DFT results

## (110)-oriented TiRhSi surface in Pnma
r²SCAN results
work function: 4.15 eV

## Ag2CrO4 in Fddd
r²SCAN results
B0: 65 GPa
measured: Ag2CrO4 (Pnma): bulk modulus = 52 GPa (powder, 295 K, X-ray diffraction in a diamond-anvil cell to 3.5 GPa)

## SnNbS2 in P6_3/mmc
r²SCAN results
density: 5.42 g/cm3
E_hull (compound itself excluded from the hull): 0 meV/atom
cohesive energy (E_coh): 4.89 eV/atom
density of states at the Fermi level: 0.28 per eV per atom
measured: density = 5.51 g/cm³ (X-ray density, X-ray powder diffraction)

## B4 ZnO
HSE results
calculated smallest direct band-gap energy Eg,dir: 2.55 eV
measured: band gap = 3.4 eV (0 K)

## CuSc23Se24S24 in P1
HSE results
calculated band gap including spin-orbit coupling: 0.53 eV

## U3V2O11(SeO4)3 in C2
r2SCAN+D4 results
total magnetic moment per atom: 0.00 μB per atom

## Sr2InO3Cl in P-421m
r2SCAN+rVV10 results
total magnetic moment per atom: 0.00 μB per atom

## BaLa9Al2N8 in P4mm
r²SCAN results
formation energy per atom: -1.27 eV/atom

## Ba3Sc10Ru8 in Cmcm
r²SCAN results
density: 5.22 g/cm3
E_hull (compound itself excluded from the hull): 22 meV/atom
cohesive energy (E_coh): 5.07 eV/atom
density of states at the Fermi level: 0.67 per eV per atom

## Sr2Ag5Zn5 in Pmmm
r²SCAN results
formation energy per atom: -0.21 eV/atom

## (001)-oriented Cs2CuVTe4 surface in Fddd
r2SCAN+rVV10 results
E_vac − E_VBM: 3.97 eV

## KLa2AgTe4 in P2_1/c
r2SCAN+rVV10 results
formation energy per atom: -1.46 eV/atom

## Hf5Sn2C4 in P-3m1
r²SCAN results
average volume per atom: 16.3 Å³ per atom

## (301)-oriented ScNi4Ge2 surface in P4_2/mnm, NM calculation
r²SCAN results
work function: 4.37 eV

## MgNbO3 in P-1
r²SCAN results
calculated Eg: 0.81 eV

## Co3Ni2Pt in P-1, (001) surface
r²SCAN results
work function: 5.06 eV